DFT results

K₂AgRhF₆ (Fm3̄m, #225) was studied in OFR2, where its energy of formation equals -2.01 eV per atom.
NaCuSe (Cmcm, #63) (P = 8 GPa) was studied in LDA, where its mean electronic relative permittivity equals 8.090 and its long-wavelength refractive index (mean over directions) equals 2.844.
In₂Al₅P₃As₄ (R3m, #160) (-4.5% [0001] uniaxial strain) was studied in r²SCAN, where its volume equals 22.7 Å³ per atom.
Within Stillinger-Weber (force field), Hg2ZnSeTe2 (Imm2) (-1.2% uniaxial strain along [100]) is found to have a lowest optical phonon at the zone centre (negative if imaginary) of 46.83 cm⁻¹.
Ag₃Ga₃S₃Te₂Se (P31m, #157) was studied in r²SCAN+D3(BJ), where its calculated band gap equals 0.00 eV.
Within rVV10, Ba₃Bi₂Se₆ (R3̄m, #166) (in the Sr₃Bi₂Se₆ lattice) is found to have a calculated band gap of 0.60 eV.
Within r²SCAN, FeIr₂Rh (I4̄m2, #119) (P = 4 GPa) is found to have a net moment of 0.90 μB per atom.
AcAgOS (P4/nmm) (on the lattice of AcAgOSe) was studied in GGA-PBEsol (remark: without LO-TO splitting), where its top optical phonon equals 424 cm⁻¹.
Within r²SCAN+D3(BJ)-ATM, MgSnP₂ (I4̄2d, #122) (+3.6% [110] uniaxial strain) is found to have an energy relative to the unstrained cell of 7.072 meV/atom and a uniaxial stress, positive in tension of 2.512 GPa.
Measurements on unstrained CoB (Pnma) find a volume of 7.86 Å³/atom (diffraction). CoB (Pnma) (-3% biaxial strain in the (010) plane) was studied in r²SCAN+rVV10, where its volume equals 7.3 Å³ per atom.
SrCdOTe (Cmc21) was studied in GGA-PBEsol (remark: doubtful), where its static permittivity equals 12.0.
Within GAM, AgAlO₂ (P6₃/mmc, #194) (biaxially strained by -0.75% in the (112̄0) plane) is found to have a calculated smallest direct gap of 2.320 eV.